## Ta2VO6 (P-31m)
PBEsol results
maximum atom-resolved spin moment: 2.267 μB

## VCdI4 (C2/m)
HSE06+D3 results
maximum atom-resolved spin moment: 2.679 μB

## InZnVF6 (P312), (11-20) slab, d_slab = 10.7 Å
PBEsol results
maximum atom-resolved spin moment: 1.616 μB

## fluorite uranium dioxide
OFR2 results
maximum atom-resolved spin moment: 1.956 μB
observed: ordered moment = 1.8 μB (for U, neutron diffraction)

## Ba3MgTaNbO9 (P3m1), neutral Nb interstitial (Nb_i), simulation box of 30 atoms
r2SCAN results
remark: doubtful
maximum atom-resolved spin moment: 1.269 μB

## RbIrPoO6 (P312), (11-20) slab, d_slab = 5.5 Å
HSE06 results
remark: doubtful: the cell may not be fully relaxed
maximum atom-resolved spin moment: 0.636 μB

## Cs4RhO4 (I4/m), (100) surface, 17.2 Å film
sX-LDA results
remark: not the ground state
maximum atom-resolved spin moment: 1.824 μB

## Sr2MnGe2O7 (P-421m)
r2SCAN+rVV10 results
maximum atom-resolved spin moment: 4.185 μB
observed: ordered moment = 3.99 μB (for Mn, 2.5 K, neutron powder diffraction)

## HfZr3VN5 (I4mm)
HISS results
remark: not the ground state
maximum atom-resolved spin moment: 2.223 μB

## EuMg2H6 (P4/mmm)
r2SCAN-L results
maximum atom-resolved spin moment: 6.570 μB

## KCrO2 (potassium chromite) (C2/m)
r2SCAN+SOC results
maximum atom-resolved spin moment: 2.835 μB
magnitude of the largest atomic orbital magnetic moment: 0.026 μB

## BaCo3NiO8 (R-3m), substitutional Cu impurity at the Ni site (CuNi), site fraction 1/4
r2SCAN results
maximum atom-resolved spin moment: 0.978 μB

## elpasolite-type K2LiFeF6
LDA+U results
maximum atom-resolved spin moment: 4.283 μB

## CdCrF6 (R-3)
r2SCAN results
maximum atom-resolved spin moment: 1.726 μB

## Ba3Fe2O5Br2 (I213)
PBEsol results
remark: not the ground state
maximum atom-resolved spin moment: 3.620 μB

## PuCl3, sheet
SOGGA results
maximum atom-resolved spin moment: 4.999 μB